- rhombohedral Zn7S4Se3 in R3m: Stillinger-Weber (force field) (remark: without LO-TO splitting) highest zone-center phonon frequency 463 cm-1
- tetragonal NbP in I4_1md: PET-OMat-S (machine-learned potential) (remark: without LO-TO splitting) highest zone-center phonon frequency 367 cm-1; vs measured: highest zone-centre phonon 391 cm⁻¹ (single crystal, Raman at room temperature)
- hexagonal BP in P6_3mc, at 10 GPa: LDA (remark: without LO-TO splitting) highest zone-center phonon frequency 857 cm-1; vs measured: BP (zinc blende, F-43m) at ambient pressure: highest zone-centre phonon 794 cm⁻¹ (300 K, Raman scattering)
- hexagonal Na3Sb in P63/mmc, +2.4% biaxial strain in the (11-20) plane, other dimensions held: SevenNet-l3i5 (machine-learned potential) (remark: without LO-TO splitting) highest zone-center phonon frequency 168 cm-1
- wurtzite InN in P63mc: PBE (remark: without LO-TO splitting) highest zone-center phonon frequency 538 cm-1; vs measured: InN (F-43m): highest zone-centre phonon 457 cm⁻¹ (film, Raman scattering)
- orthorhombic Zn2CdMg2O5 in Imm2: PBEsol (remark: without LO-TO splitting) highest zone-center phonon frequency 588 cm-1
- cubic InLu3S4 in Pm-3m: SevenNet-0 (machine-learned potential) (remark: without LO-TO splitting) highest zone-center phonon frequency 227 cm-1
- rhombohedral WNb2Ta2Si5 in R-3m: PET-OMat-S (machine-learned potential) (remark: without LO-TO splitting) highest zone-center phonon frequency 382 cm-1
- ZrSiTe in P4/nmm, +1% biaxial strain in the (100) plane: PET-OMat-S+D3(BJ) (machine-learned potential) (remark: without LO-TO splitting) highest zone-center phonon frequency 340 cm-1
- orthorhombic SnMg6P in Amm2: PET-OMat-S (machine-learned potential) (remark: without LO-TO splitting) highest zone-center phonon frequency 305 cm-1
- trigonal InGaBN3 in P3m1: PET-OMAD-S (machine-learned potential) (remark: without LO-TO splitting) highest zone-center phonon frequency 1176 cm-1
- SrPbCl4 in R-3m, +3% uniaxial strain along [11-20]: PBE (remark: without LO-TO splitting) highest zone-center phonon frequency 173 cm-1
- orthorhombic Hg3CdMgS5 in Imm2: PBEsol (remark: without LO-TO splitting) highest zone-center phonon frequency 343 cm-1
- rhombohedral YRbS2 in R-3m, +1% (11-20) biaxial strain: PET-OMAD-S (machine-learned potential) (remark: without LO-TO splitting) highest zone-center phonon frequency 262 cm-1
- trigonal CdPb2S2Se in P3m1: PBEsol (remark: without LO-TO splitting) highest zone-center phonon frequency 234 cm-1
- rhombohedral PtIr in R-3m, +1.5% (10-10) biaxial strain: MACE-MPA-0 (machine-learned potential) (remark: without LO-TO splitting) highest zone-center phonon frequency 163 cm-1
- trigonal Si3C2Ge in P3m1: PET-OMat-S (machine-learned potential) (remark: without LO-TO splitting) highest zone-center phonon frequency 801 cm-1
- orthorhombic Sc3BN4 in Cmc2_1: PBE (remark: without LO-TO splitting) highest zone-center phonon frequency 1014 cm-1
- GaAlAsSb in P3m1, +1.6% biaxial strain in the (0001) plane, other dimensions held: LDA (remark: without LO-TO splitting) highest zone-center phonon frequency 315 cm-1
- K3TaNb2O9 in Cm: MACE-MPA-0 (machine-learned potential) (remark: without LO-TO splitting) highest zone-center phonon frequency 814 cm-1
- orthorhombic PbBr2 in Cmce, +2% (001) biaxial strain: LDA (remark: without LO-TO splitting) highest zone-center phonon frequency 148 cm-1
- CaF2-type CoSi2, +1.5% shear deformation between [001] and [110]: PBE (remark: without LO-TO splitting) highest zone-center phonon frequency 334 cm-1
- α-quartz SiO2, +1% (0001) biaxial strain: PBEsol+D3(BJ)-ATM (remark: without LO-TO splitting) highest zone-center phonon frequency 1130 cm-1; vs measured: unstrained SiO2 (P3221): highest zone-centre phonon 1157 cm⁻¹ (1.5 K, infrared reflectivity fit)
- GeSi5 in I-4m2, -0.75% biaxial strain in the (001) plane: Tersoff (force field) (remark: without LO-TO splitting) highest zone-center phonon frequency 531 cm-1
- cubic CuTe in F-43m: PBE (remark: without LO-TO splitting) highest zone-center phonon frequency 177 cm-1
- Pb2SnTiO6 in Imm2: MACE-MPA-0 (machine-learned potential) (remark: without LO-TO splitting) highest zone-center phonon frequency 721 cm-1
- beta-Ge3N4: PBE (remark: without LO-TO splitting) highest zone-center phonon frequency 867 cm-1; vs measured: Ge3N4 (Fd-3m): highest zone-centre phonon 856 cm⁻¹ (powder, Raman spectroscopy)
- tetragonal NaSb in P4/mmm, lattice fixed to that of NaBi: SevenNet-l3i5 (machine-learned potential) (remark: without LO-TO splitting) highest zone-center phonon frequency 109 cm-1
- tetragonal Ta2SrLi2O7 in I4/mmm, +2.4% (001) biaxial strain: r2SCAN (remark: without LO-TO splitting) highest zone-center phonon frequency 817 cm-1
- rhombohedral RbSbF6 in R-3: SevenNet-l3i5 (machine-learned potential) (remark: without LO-TO splitting) highest zone-center phonon frequency 611 cm-1
- alpha-NiS in P6_3/mmc, uniaxial strain ∥ [1-100]: +2%: LDA (remark: without LO-TO splitting) highest zone-center phonon frequency 308 cm-1; vs measured: unstrained NiS (R3m): highest zone-centre phonon 370 cm⁻¹ (Raman)
- cubic GaSc3Si in Pm-3m: PET-OMAD-S (machine-learned potential) (remark: without LO-TO splitting) highest zone-center phonon frequency 487 cm-1